Computed values

Task: estimate the DFT (r2SCAN) result for B2 PdAl (under 10 GPa).
Answer: lattice parameter a 2.999 Å, mass density 8.210 g cm⁻³, average nearest-neighbor distance 2.597 Å, shortest Pd–neighbor distance in the first coordination shell 2.597 Å, longest center-to-vertex distance in the Pd coordination polyhedron 2.597 Å and relative volume change -5.026 %
In experiments on PdAl (B2, Pm-3m) at ambient pressure, a = 3.03 Å (phase stable above 700 C). In experiments on PdAl (cubic, Pm-3m) at ambient pressure, the density is 7.812 g/cm³ (phase stable above 1128 K, X-ray).

Task: estimate the DFT (r2SCAN) result for RuNbN2 (P3m1) (at 10 GPa).
Answer: lattice parameter a 3.529 Å, c 12.82 Å, mass density 7.995 g cm⁻³, average nearest-neighbor distance 2.059 Å and average of the 5 shortest interatomic distances from the Ru site 2.079 Å

Q: What does DFT (LDA) give for InGaAs2 (Pmn21)?
A: The mass density is 5.641 g cm⁻³, the average nearest-neighbor distance is 2.470 Å, the lattice parameter a is 4.094 Å, the b lattice parameter is 7.135 Å, the c is 6.739 Å and the average of the 4 shortest interatomic distances from the As site is 2.522 Å.

Task: estimate the DFT (PBEsol) result for Tl (Fm-3m) (+1.5% shear strain between [001] and [110]).
Answer: average nearest-neighbor distance 3.391 Å, shortest Tl–neighbor distance in the first coordination shell 3.391 Å and longest center-to-vertex distance in the Tl coordination polyhedron 3.427 Å

Q: What does DFT (PBEsol) give for GeSi9 (R3m) (+1.5% biaxial strain in the (0001) plane)?
A: The hole effective mass (harmonic mean over directions) is 0.209 m₀.

Q: What does PBE0@PBE give for monoclinic ZnSiS3 (Cc) (-1.5% uniaxial deformation along [001])?
A: The calculated Eg^dir is 4.240 eV.

Q: What does MACE-MPA-0 (machine-learned potential) give for CsCl-type MnZn (-1.6% equibiaxial strain in (001))?
A: The V/N is 14 Å³/atom.
Experiment gives unstrained MnZn (Pm-3m) a volume of 14.47 Å³/atom (diffraction).

Task: estimate the DFT (PBEsol) result for rock-salt SnP (Fm-3m).
Answer: isotropic Poisson ratio (VRH) 0.265, polycrystalline longitudinal sound velocity 4.940 km/s, polycrystalline transverse sound velocity 2.794 km/s and θD from the mean sound velocity 335.3 K

Task: estimate the AM05 result for rhombohedral TiBiSc2O6 (R32).
Answer: net magnetic moment μ 0.0 μ_B/atom

Task: estimate the EAM (force field) result for monoclinic Ni5Au2 (C2/m) (-3% equibiaxial strain in (001)).
Answer: V/N 12 Å³/atom

Task: estimate the DFT (PBE) result for tetragonal ordered Ba0.5Ca0.5Mo0.5W0.5O4 (I-4) (remark: doubtful).
Answer: hole effective mass (harmonic mean over directions) 2.591 m₀

Task: estimate the DFT (LDA) result for rhombohedral Zn4C3 (R-3m).
Answer: electronic density of states near the Fermi level (within about 0.2 eV) 0.610 states/eV per atom

Task: estimate the DFT (PBEsol) result for tetragonal ScCoO3 (P4mm) (under 3 GPa).
Answer: electronic density of states near the Fermi level (within about 0.2 eV) 0.538 states/eV per atom and largest on-site spin moment 1.427 μB

Task: estimate the PET-OMAD-S (machine-learned potential) result for rock-salt CsCl (Fm-3m) (-2% biaxial strain in the (001) plane).
Answer: V/N 40 Å³/atom
When unstrained CsCl (Fm-3m) is measured, the volume is 43.24 Å³/atom (diffraction).

Task: estimate the DFT (PBEsol) result for tetragonal BaTiO3 (P4mm) (remark: doubtful).
Answer: shortest O–neighbor distance in the first coordination shell 1.851 Å

Q: What does PW91 give for cubic TmYAg2 (Fm-3m)?
A: The electronic density of states near the Fermi level (within about 0.2 eV) is 3.514 states/eV per atom, the ⟨vF⟩ is 1.073 10⁵ m/s, the electron spin polarization in an energy window around EF is -81.43 % and the largest on-site spin moment is 1.278 μB.

Q: What does DFT (LDA) give for orthorhombic PAsO4 (Pnma)?
A: The calculated VBM–CBM gap is 4.8 eV.

Q: What does DFT (PBEsol) give for monoclinic WSi3O8 (C2) (-2% uniaxial deformation along [001])?
A: The V/N is 16 Å³/atom.

Q: What does HSE06@PBE give for a freestanding sheet of CaSnO2?
A: The ionization potential is 4.5 eV.

Q: What does DFT (LDA) give for orthorhombic GeSi2O6 (C222) (-2% uniaxial deformation along [001])?
A: The V/N is 14 Å³/atom.

Q: What does rSCAN give for rhombohedral Li2ScTaCo4 (R-3m) (using the Li2ScTaRh4 cell parameters)?
A: The electronic density of states near the Fermi level (within about 0.2 eV) is 0.772 states/eV per atom.

Task: estimate the TPSS result for cubic CsRe2O6 (Fd-3m).
Answer: electronic density of states near the Fermi level (within about 0.4 eV) 0.534 states/eV per atom, electron spin polarization in an energy window around EF 8.40 % and largest on-site spin moment 0.886 μB

Task: estimate the SCAN result for monoclinic WTi3O8 (C2/m) (remark: doubtful: it includes the strain energy of another functional's geometry).
Answer: formation enthalpy -3.0 eV atom⁻¹

Task: estimate the TPSS result for orthorhombic MnFe2Pd4Ni5 (Pmm2).
Answer: calculated VBM–CBM gap 0.0 eV

Q: What does PW91 give for tetragonal HfNiPb5 (P4/mmm)?
A: The electronic density of states near the Fermi level (within about 0.2 eV) is 0.659 states/eV per atom.

Task: estimate the DFT (PBEsol) result for orthorhombic ordered Mg0.25Zn0.75O (Pmm2) (under 5 GPa).
Answer: V/N 11 Å³/atom

Q: What does DFT (PBE) give for monoclinic GeSiN2O (Cm) (+3% uniaxial deformation along [010])?
A: The lattice parameter a is 5.630 Å, the b lattice parameter is 9.476 Å, the c is 5.027 Å, the mass density is 3.585 g cm⁻³, the average nearest-neighbor distance is 1.739 Å and the shortest Ge–neighbor distance in the first coordination shell is 1.798 Å.

Q: What does DFT (r2SCAN) give for SnGe2Si3N8 (Pm) (at 15 GPa)?
A: The V/N is 11 Å³/atom.

Q: What does PBE+D3(BJ) give for hexagonal WS2 (P6_3/mmc) (+3% uniaxial deformation along [1-100]) (remark: without LO-TO splitting)?
A: The maximum zone-center phonon frequency (no LO-TO splitting) is 433 cm⁻¹.
Measurements on unstrained WS2 (P63/mmc) find a highest zone-centre phonon of 438.3 cm⁻¹ (powder, 300 K, infrared reflectance).

Q: What does MACE-MPA-0 (machine-learned potential) give for monoclinic AgCrS2 (C2/m) (+1.2% equibiaxial strain in (001))?
A: The V/N is 20 Å³/atom.
In experiments on unstrained AgCrS2 (R3m), the volume is 17.93 Å³/atom (4 K, diffraction).

Q: What does DFT (LDA) give for In3GaSbP3 (R3m) (-0.5% biaxial strain in the (0001) plane)?
A: The out-of-plane strain ε⊥ for the (0001) orientation is 0.329 %.

Task: estimate the DFT (PBE) result for orthorhombic Au3In3Sb2 (Pmm2).
Answer: V/N 26 Å³/atom